{"formula": "MgZnO2", "sg": "P-4m2, #115", "case": "at 4.5 GPa", "xc": "hybrid DFT (HSE06)", "theoretical min. direct gap [eV]": 3.670, "experimental value": "MgZnO2 (alloy, P63mc): band gap = 4.5 eV (film)"}
{"formula": "Mg2HgSSe2", "sg": "P3m1, #156", "xc": "N12", "V/N [A^3/atom]": 26}
{"formula": "Sr2LaNbO6", "sg": "C2/m", "xc": "DFT (PBEsol)", "E_f [eV atom⁻¹]": -3.1}
{"formula": "TaIr2", "sg": "Cmcm", "xc": "r²SCAN+SOC", "theoretical E_g [eV]": 0.0}
{"formula": "niobium arsenide", "sg": "I4_1md, #109", "case": "-1% biaxial strain in the (110) plane", "xc": "DFT (PBEsol)", "E_strain [meV per atom]": 4.674, "direction-averaged in-plane stress σ_ip (positive for tension) [GPa]": -4.323}
{"formula": "CdI2-type silicon disulfide", "sg": "P-3m1, #164", "case": "+3% biaxial strain in the (0001) plane, other dimensions held", "xc": "BEEF-vdW", "remark": "without LO-TO splitting", "ω_max(Γ) [cm-1]": 531, "experimental value": "unstrained SiS2 (bulk chain structure of edge-sharing tetrahedra, Ibam): highest zone-centre phonon = 630 cm⁻¹ (Raman)"}
{"formula": "AuCu4Sn", "sg": "F-43m", "xc": "hybrid DFT (HSE06)", "remark": "doubtful: it includes the strain energy of another functional's geometry", "E_f [eV atom⁻¹]": 0.0}
{"formula": "Zn2P2Se5S", "sg": "P1, #1", "xc": "HSE06+D3", "V/N [A^3/atom]": 23}